PBEsol gives Ir5Co5W2 in Pmma, orthorhombic (superlattice period 2 + 2) a V/N of 12.7 Å³/atom.
PET-MAD-S 1.6 (machine-learned potential) predicts that In4TeS in Cm (1 + 1 superlattice) has a V/N of 28.0 Å³/atom.
PET-MAD-S 1.6 (machine-learned potential) gives ZrO2 in P42/nmc a V/N of 11.3 Å³/atom. Experimentally, ZrO2 (P42/nmc) has a volume of 11.16 Å³/atom (diffraction).
PBEsol predicts that Sn2Ta3Zr in Fmm2, orthorhombic has a V/N of 19.9 Å³/atom.
r2SCAN predicts that tetragonal scheelite VBiO4 in I4_1/a, tetragonal has a V/N of 12.7 Å³/atom. Measurements on VBiO4 (Pbcn) find a volume of 13.46 Å³/atom (diffraction).
r2SCAN gives Zr6PbCd in P4/mmm, tetragonal (superlattice period 1 + 1) a V/N of 22.7 Å³/atom.
PET-OMat-S (machine-learned potential) predicts that PtFe2Nb in P4/mmm, tetragonal has a V/N of 14.0 Å³/atom.
PBEsol gives UOTe in P4/nmm, tetragonal a V/N of 19.1 Å³/atom. When UOTe (P4/nmm) is measured, the volume is 20.12 Å³/atom (diffraction).
PET-OMat-S+D3(BJ) (machine-learned potential) gives Mg2CaS3 in P-3m1, trigonal a V/N of 18.8 Å³/atom.
r2SCAN gives Co2PtCuO4 in P2/m, monoclinic (superlattice period 1 + 1) a V/N of 10.0 Å³/atom.
OFR2 gives PtGe2 in Fm-3m a V/N of 17.9 Å³/atom. As measured, PtGe2 (Pnnm) has a volume of 17.39 Å³/atom (diffraction).
r2SCAN predicts that CuBa2As in Fm-3m, cubic has a V/N of 31.0 Å³/atom.
vdW-DF2 gives V2Ta Laves phase in Fd-3m, cubic a V/N of 15.9 Å³/atom. Experiment gives it a volume of 15.29 Å³/atom (diffraction).
HSE06 predicts that ordered Cd0.5Hg0.5Se in R-3m, rhombohedral has a V/N of 23.3 Å³/atom.
PBEsol predicts that FeCoNiPt in Pmm2 (1 + 1 superlattice) has a V/N of 11.9 Å³/atom.
r2SCAN predicts that ZnMnSr2O2SeS in P3m1, trigonal (superlattice period 2 + 2) has a V/N of 20.5 Å³/atom.
r2SCAN+rVV10 gives WMnO4 in P2/c, monoclinic (remark: not the ground state) a V/N of 11.3 Å³/atom. Experimentally, it has a volume of 11.58 Å³/atom (diffraction).
r2SCAN predicts that Ga2CuNi3Hf2 in P3m1, trigonal has a V/N of 14.3 Å³/atom.
r2SCAN gives Sn2CaSe3 in P-3m1, trigonal a V/N of 27.3 Å³/atom.
PBEsol predicts that Au2PdSe in Cmcm, orthorhombic has a V/N of 17.6 Å³/atom.
HSE06 gives ordered CaZn0.5Cd0.5P in P2/m, monoclinic (superlattice period 2 + 2) a V/N of 23.0 Å³/atom.
r2SCAN predicts that Pt2YbAs2 in Fmmm, orthorhombic has a V/N of 19.2 Å³/atom.
r2SCAN predicts that SnPb3Se4 in Pmm2, orthorhombic has a V/N of 29.2 Å³/atom.
PET-OMAD-S (machine-learned potential) predicts that CuRb2P in Cmcm, orthorhombic has a V/N of 28.3 Å³/atom.
SevenNet-0 (machine-learned potential) gives Ni3Co3Ir2 in Pmn2_1, orthorhombic (superlattice period 2 + 2) a V/N of 11.8 Å³/atom.
PBEsol gives Al2Co3Ni in P4/mmm, tetragonal a V/N of 11.0 Å³/atom.
HSE06 gives ordered In0.5Ga0.5P in Cmmm, orthorhombic (superlattice period 1 + 1) a V/N of 24.2 Å³/atom.
TM gives Ag3Pt in Pm-3m, cubic a V/N of 16.2 Å³/atom.
r2SCAN predicts that RhNiW in Amm2, orthorhombic (superlattice period 1 + 1) has a V/N of 13.4 Å³/atom.
r2SCAN predicts that Hf3Ti3Al2 in P21/m (2 + 2 superlattice) has a V/N of 18.5 Å³/atom.
r2SCAN+D3(BJ) predicts that ordered AgAl0.5Ga0.5O2 in R-3m, rhombohedral (superlattice period 1 + 1) has a V/N of 11.4 Å³/atom.
EAM (force field) gives Au in Im-3m, cubic a V/N of 17.3 Å³/atom. Experimentally, Au (Fm-3m) has a volume of 16.88 Å³/atom (293 K, diffraction).